{"compound": "Bi2Pb3S6", "space_group": "R-3m", "method": "rVV10", "volume [Å³/atom]": 27.1, "experiment": "Bi2Pb3S6 (Cmcm): volume = 25.89 Å³/atom (diffraction)"}
{"compound": "B2Co2Mo", "space_group": "I4/mmm", "method": "RPA@r2SCAN", "energy of formation [eV/atom]": -0.22}
{"compound": "Ba3Ga2O9W", "space_group": "P-3m1", "method": "r2SCAN meta-GGA", "lowest optical phonon at the zone centre (negative if imaginary) [cm⁻¹]": 73.70, "mean lattice thermal conductivity at 300 K [W/(m K)]": 2.969, "lattice thermal conductivity across the c axis at 300 K [W/(m K)]": 2.838, "lattice thermal conductivity along the c axis at 300 K [W/(m K)]": 3.231, "mean lattice thermal conductivity at 300 K with a single isotope of each element [W/(m K)]": 2.974}
{"compound": "MgPdPtSi", "space_group": "F-43m", "method": "SevenNet-l3i5 (machine-learned potential)", "lowest optical phonon at the zone centre (negative if imaginary) [cm⁻¹]": 71.54}
{"compound": "CsCl-type HfRu", "method": "r2SCAN meta-GGA", "lattice constant a [Å]": 3.226, "density [g/cm³]": 13.83, "mean distance to the nearest neighbour [Å]": 2.794, "mean distance from Hf to its 8 nearest neighbours [Å]": 2.794, "experiment": "a = 3.233 Å (diffraction)"}
{"compound": "BiI6InRb2", "space_group": "R3", "system": "at 1 GPa", "method": "TASK", "theoretical smallest direct gap [eV]": 1.173}
{"compound": "W2Ni6MgZn3", "space_group": "I4mm", "method": "DFT (PBEsol)", "energy of formation [eV/atom]": -0.16}
{"compound": "GeMg3S8Zn3", "space_group": "C2/m", "method": "DFT (PBEsol)", "volume [Å³/atom]": 17.5}
{"compound": "BiCa2I", "space_group": "R-3m", "method": "r2SCAN+D3(BJ)", "remark": "doubtful: it includes the strain energy of another functional's geometry", "energy of formation [eV/atom]": -1.47}
{"compound": "HgPb4SSe4", "space_group": "R3m", "method": "DFT (PBEsol)", "remark": "doubtful", "mean electronic relative permittivity": 9.201, "long-wavelength refractive index (mean over directions)": 3.033}
{"compound": "AsCsRb2", "space_group": "Fm-3m", "method": "PET-OMat-S (machine-learned potential)", "remark": "without LO-TO splitting", "top optical phonon [cm-1]": 79}
{"compound": "ScFe", "space_group": "Pm-3m", "method": "r2SCAN+rVV10", "volume [Å³/atom]": 16.8}